First-principles data

At the r²SCAN level, LaCu3Pd4O12 (Im-3) shows an atomic volume of 10.7 Å3/atom.
According to r2SCAN+rVV10, La6Sb5Te (C2/m) has an atomic volume of 34.6 Å3/atom.
At the r2SCAN+rVV10 level, C30H28N2S16 (P-1) shows an atomic volume of 12.1 Å3/atom.
At the r²SCAN level, Sr3Cu2Si4 (C2/m) shows an atomic volume of 22.6 Å3/atom.
According to r²SCAN, Sr3In8Ga3 (Immm) has an atomic volume of 26.6 Å3/atom.
According to r²SCAN, Sr4CaNb3O12 (Im-3m) has an atomic volume of 13.7 Å3/atom.
At the r2SCAN+rVV10 level, CsTlIn2I8 (R-3) shows an atomic volume of 45.9 Å3/atom.
At the r2SCAN+rVV10 level, Y4SnSbTe2 (P2/m) shows an atomic volume of 29.6 Å3/atom.
At the r2SCAN+rVV10 level, Ba2IrZn (R3m) shows an atomic volume of 36.0 Å3/atom.
According to r²SCAN, V2Ni13 (P-1) has an atomic volume of 10.7 Å3/atom.
At the r2SCAN+rVV10 level, C12H10Cl2N2S2 (Cc) shows an atomic volume of 11.3 Å3/atom.
In experiments on C4H12CoN2O6S2 (P21/c), the volume is 9.17 Å³/atom (293 K, diffraction). At the r2SCAN+rVV10 level, C4H12CoN2O6S2 (P21/c) shows an atomic volume of 8.7 Å3/atom.
At the r²SCAN level, V3Ag (Cmmm) shows an atomic volume of 14.4 Å3/atom.
According to r²SCAN, PbAl4O7 (Pmn21) has an atomic volume of 13.5 Å3/atom.
At the r²SCAN level, Ba2AuSn (P4/mmm) shows an atomic volume of 34.7 Å3/atom.
At the r2SCAN+U level, MgMn3TiO8 (C2/m) shows an atomic volume of 11.7 Å3/atom.
According to r²SCAN, HfNi3Zn9 (C2/m) has an atomic volume of 13.5 Å3/atom.
At the r²SCAN level, Hf4CoGe (P4/mcc) shows an atomic volume of 18.6 Å3/atom.
At the r²SCAN level, WCrB2 (I41md) shows an atomic volume of 9.4 Å3/atom.
According to r2SCAN+rVV10, C23H14Br2O (P-1) has an atomic volume of 10.9 Å3/atom.
Experiment gives V2Te2O9 (Fdd2) a volume of 13.21 Å³/atom (diffraction). At the r²SCAN level, V2Te2O9 (Fdd2) shows an atomic volume of 13.3 Å3/atom.
According to r²SCAN, TiCuGaSi (P4/nmm) has an atomic volume of 14.2 Å3/atom.
At the r²SCAN level, TiV2Fe (Immm) shows an atomic volume of 13.0 Å3/atom.
According to r²SCAN, Y2Mg3Rh2 (C2/m) has an atomic volume of 21.4 Å3/atom.